PbHfSr2O6 [No. 25] by DFT (PBEsol) → V/N 14.5 Å³/atom
Ta5CN4 [No. 166], P = 1.5 GPa by DFT (PBEsol) → V/N 10.6 Å³/atom
Zn3S2Se [No. 119], -1% (001) biaxial strain by Stillinger-Weber (force field) → V/N 20.7 Å³/atom
HfCu4S4 [No. 121] by PET-OMAD-S (machine-learned potential) → V/N 17.6 Å³/atom
Ti2PbSrO6 [No. 225], +1.5% strain applied along the [111] axis by DFT (PBE) → V/N 12.5 Å³/atom
ordered Sn0.625Si0.375 [No. 156] by GFN1-xTB (tight binding) → V/N 29.2 Å³/atom
In2PI [No. 156] by PBE+D3(BJ) → V/N 28.7 Å³/atom
LiAgClBr [P4/mmm], -2.4% biaxial strain in the (100) plane by MACE-MPA-0 (machine-learned potential) → V/N 21.7 Å³/atom
Si3C5 [No. 215], -2.25% (001) biaxial strain by PBE+D3 → V/N 8.9 Å³/atom
V4S7Se [R3m] by DFT (PBE) → V/N 18.1 Å³/atom
hexagonal Na3Sb [P63/mmc] by DFT (PBEsol) → V/N 29.0 Å³/atom [measured: volume = 29.48 Å³/atom (diffraction)]
Sn2S3Te [P3m1] by PBE+D3(BJ) → V/N 24.3 Å³/atom